Simulation summary

formula, space group, system, method, remark, result, observed
Gd2ZnIrO6, P2_1/c, -, PBE+U, -, lattice constant a 5.402 Å; lattice parameter b 5.835 Å; c 9.419 Å; conventional-cell β 124.7 degrees, -
CoAgZn2, P4/mmm, "+1% biaxial strain in the (001) plane, other dimensions held", WC, -, Fermi-surface average of vF 4.796 10⁵ m/s, -
Zn3S2Se, I-4m2, "-1.5% biaxial strain in (001), no Poisson relaxation", GLLB-SC, -, average electron effective mass 0.17 m0, -
HfGeSi2O8, Immm, -, MACE-MPA-0 (machine-learned potential), without LO-TO splitting, highest Γ-point phonon frequency 901 cm-1, -
ZrTi2O6, C2, +1.5% (100) biaxial strain, rigid-ion Morse (force field), -, volume per atom 22.0 Å3/atom, -
CuInSe2, P-4m2, at 2 GPa, SCAN, -, volume per atom 23.6 Å3/atom, CuInSe2 (I-42d) at ambient pressure: volume = 24.24 Å³/atom (diffraction)
B2 iron monosilicide, -, -, DFT-PBE, doubtful: it includes the strain energy of another functional's geometry, E_form -0.47 eV per atom, "FeSi (P213): formation enthalpy = -80.33 kJ/mol, or -0.4163 eV/atom (298 K)"
CaZn2Sb2, P-3m1, -, DFT-PBEsol, -, crystal density 5.545 g/cm3; average nearest-neighbor distance 2.775 Å; lattice constant a 4.417 Å; c 7.343 Å; avg. NN distance at the Zn site (4 neighbors) 2.698 Å, "a = 4.441, c = 7.464 Å (diffraction)"